First-principles data

With PBE+D4, we obtain for TlGaS2 in P-6m2, no. 187 a volume per atom of 24.3 A^3/atom.
Calculations on InBPAs in R3m, no. 160 (at 7.5 GPa) with PET-OMat-S+D3(BJ) (machine-learned potential) yield a volume per atom of 16.1 A^3/atom.
With SevenNet-l3i5 (machine-learned potential), we obtain for NbRu2Al in P4/mmm, no. 123 a volume per atom of 14.8 A^3/atom. As measured, NbRu2Al (Fm-3m) has a volume of 14.43 Å³/atom (diffraction).
With rVV10, we obtain for RuPBr in P-6m2 a volume per atom of 22.1 A^3/atom.
With DFT (PBE), we obtain for Sr2CuCl4I2 in I4/mmm, no. 139 a volume per atom of 34.8 A^3/atom.
Calculations on BePbAs2 in R3m, no. 160 with PET-OMAD-S (machine-learned potential) yield a volume per atom of 23.0 A^3/atom.
Calculations on Ag3NbSe4 in P-43m, no. 215 with PBE+D3(BJ)-ATM yield a volume per atom of 28.4 A^3/atom.
With SCAN, we obtain for matlockite-type BaFCl in P4/nmm, no. 129 a volume per atom of 23.1 A^3/atom. In experiments on BaFCl (P4/nmm), the volume is 23.56 Å³/atom (diffraction).
Calculations on rock-salt AlAs in Fm-3m, no. 225 (+1.5% biaxial strain in the (001) plane) with DFT (PBEsol) yield a volume per atom of 18.5 A^3/atom. In the lab, unstrained AlAs (F-43m) shows a volume of 22.67 Å³/atom (diffraction).
Calculations on In2Ga3AlAs6 in P3m1, no. 156 with DFT (LDA) yield a volume per atom of 24.0 A^3/atom.
With DFT (PBE), we obtain for ordered Zr0.75Ti0.25S2 in Amm2, no. 38 a volume per atom of 20.1 A^3/atom.
Calculations on ordered Sn0.5Si0.5O2 in I-4, no. 82 with DFT (r2SCAN) yield a volume per atom of 17.8 A^3/atom.